We ran DFT (LDA) on a neutral C vacancy in tetragonal YC2 (space group I4/mmm) (24-atom cell, C-rich) (remark: doubtful: it includes the strain energy of another functional's geometry) and found that its formation energy E_f is 0.65 eV.

When P substituting for As (site 1 of 2) in ordered Cu2Sb0.25As0.75 (space group Amm2) (sublattice concentration 1/6) is calculated with DFT (LDA) (remark: doubtful: it includes the strain energy of another functional's geometry), the substitution energy is -0.02 eV.

When a neutral vacant S site in WS2 (space group P63/mmc) (biaxial ε∥ = -1.5% on (0001), 24 atoms/cell) is calculated with PBE+D3(BJ), the mean outward relaxation of the nearest neighbours around the defect is -0.044 Å and the greatest distance moved by any host atom is 0.053 Å.

We ran DFT (PBE) on a neutral Mn-on-Ti antisite in Ti3MnO8 (space group P63mc) (cell size N_atoms = 24) and found that its net μ_spin per cell is 9 Bohr magnetons and its largest atomic spin magnetic moment is 2.769 Bohr magnetons.

We ran HSE06@PBE on an isolated sheet of Bi2Sb4Te9 and found that its calculated widest DOS gap near the Fermi level EF is 1.106 eV and its calculated energy gap between occupied and unoccupied states is 1.106 eV.

We ran DFT (r2SCAN) on the (11-20) ordered Mg0.5Zn0.5O surface (space group P3m1) (4.9 Å thin film) and found that its calculated minimum direct band gap is 2.619 eV. When Mg0.5Zn0.5O (alloy, P63mc) is measured, the band gap is 4.5 eV (film).

We ran DFT (r2SCAN) on a neutral vacant As site in GaAlNAs (space group P3m1) (vs. pure elements, 36 atoms/cell) (remark: doubtful: it includes the strain energy of another functional's geometry) and found that its formation energy E_f is 0.75 eV.

When N substituting for O (10-fold site) in ordered Hf0.5Zr0.5O2 (space group P-4m2) (12.5% N doping) is calculated with MS2, the net μ_spin per cell is 1 Bohr magnetons and the largest atomic spin magnetic moment is 0.272 Bohr magnetons.

We ran rVV10 on a sheet of molysite (FeCl3) (space group R-3) (1 layer) (remark: not the ground state) and found that its calculated VBM–CBM gap is 0.38 eV.

When FeNiB (space group Ima2) is calculated with MACE-MPA-0 (machine-learned potential), the incompressibility is 235 GPa.

We ran HSE06@PBE on LuSbO3 (space group R-3) and found that its calculated VBM–CBM gap is 4.11 eV.

We ran DFT (PBE) on MgZn3Ge4O12 (space group C2) and found that its mean separation ⟨d⟩ between magnesium and its 6 closest neighbors is 2.144 Å and its mean separation ⟨d⟩ between zinc and its 6 closest neighbors is 2.273 Å.

When Lu2PBi (space group R-3m) is calculated with MACE-MPA-0 (machine-learned potential), the incompressibility is 71 GPa.

We ran TPSS on quartz (SiO2) (space group P3121) (remark: doubtful: it includes the strain energy of another functional's geometry) and found that its ΔEf is -2.88 eV/atom. As measured, it has a formation enthalpy of -910.94 kJ/mol (alpha quartz).

When Ba2ZnCdO2Se2 (space group Pm) is calculated with DFT (PBE), the mean Cd NN distance is 2.248 Å.

We ran WC on the (010) Hg3ZnSe2Te2 surface (space group Cm) (8.7 Å thin film) and found that its ionization potential (IP) is 5.13 eV.

When a (110) slab of VPtSi (slab thickness of about 8 Å, indexed in the ordered cell, Si atoms nearest the surface replaced with Zr) is calculated with DFT (PBEsol), the workfunction is 3.81 eV.

We ran DFT (r2SCAN) on Se substituting for Sb (site 2 of 6) in Ga7AsSb6 (space group R3m) (5.56% Se doping) and found that its a-axis lattice constant is 4.296 Å, its lattice constant c is 73.44 Å, its average distance from the dopant site to its 4 nearest neighbors is 2.624 Å and its relative change in mean atomic volume is -0.066 %.

When TaSi5C6 (space group P3m1) is calculated with PET-OMAD-S (machine-learned potential), the C44 is 53.72 GPa and the νH is 0.284.

We ran DFT (PBEsol) on Li2Ga2SiGe (space group P-4m2) and found that its electronic density of states near the Fermi level (within about 0.4 eV) is 0.062 states/eV per atom.

We ran PBE+D3 on a sheet of α-AgF2 (space group Pbca) (2 layers) and found that its workfunction is 6.90 eV.

When As substituting for Se in CuCNSe (space group R3m) (sublattice concentration 1/8) is calculated with PBEsol+D3, the calculated widest DOS gap near the Fermi level EF is 1.573 eV and the calculated energy gap between occupied and unoccupied states is 0.000 eV.

We ran DFT (PBE) on the (11-20) hexagonal CsMgCl3 surface (7.4 Å thin film) and found that its mean nearest-neighbour distance is 2.694 Å, its film thickness measured between the outermost atomic centers is 6.747 Å and its shortest interatomic distance is 2.445 Å.

We ran DFT (PBEsol) on the (110) MnPdNiAl surface (space group P4mm) (8.3 Å thin film) and found that its magnetic moment is 1.10 μB/atom.

We ran DFT (LDA) on S substituting for N (site 1 of 2) in TaNbN (space group P31m) (sublattice concentration 1/9) and found that its electronic density of states near the Fermi level (within about 0.4 eV) is 0.476 states/eV per atom.

When ZrTaC2 (space group P4/mmm) (at a (001) biaxial strain of -1.6%) is calculated with DFT (LDA), the electronic density of states near the Fermi level (within about 0.4 eV) is 0.258 states/eV per atom.

When the (100) AuInAsCl surface (space group Pmn21) (8.1 Å thin film) is calculated with SevenNet-l3i5 (machine-learned potential), the E_surf is 0.05 J m⁻².

We ran BLYP on a neutral Si-on-Ge antisite (site 4 of 10) in ordered Ge0.625Si0.375 (space group Cm) (cell size N_atoms = 32) and found that its calculated energy gap between occupied and unoccupied states is 0.080 eV.

We ran PET-OMat-S (machine-learned potential) on Zn substituting for B in PbB2GeO6 (space group R-3) (1 in 8) and found that its substitution energy is 4.79 eV.

When the (10-10) MgCd2Se3 surface (space group P63mc) (7.5 Å thin film) is calculated with PET-OMat-S+D3(BJ) (machine-learned potential), the E_surf is 0.45 J m⁻².

When FeCoTe2 (space group P-4m2) is calculated with DFT (LDA), the calculated VBM–CBM gap is 0.00 eV.

When the (10-11) surface of rhombohedral Sb (space group R-3m) (14.4 Å film) is calculated with DFT (PBE), the E_surf is 0.30 J m⁻².